SnNi₃ in Pmmn, orthorhombic, neutral vacant nickel site (Va_{Ni}) (site 2 of 2), 32-atom simulation cell by GGA-PBEsol → mean outward shift of the defect site's first shell of neighbours -0.007 Å, largest shift of a host atom 0.067 Å
bcc elemental iron(001) surface in Im3̄m, cubic, slab thickness = 9.9 Å by GGA-PBE → work function 3.88 eV [observed: work function = 4.67 eV ((001) face)]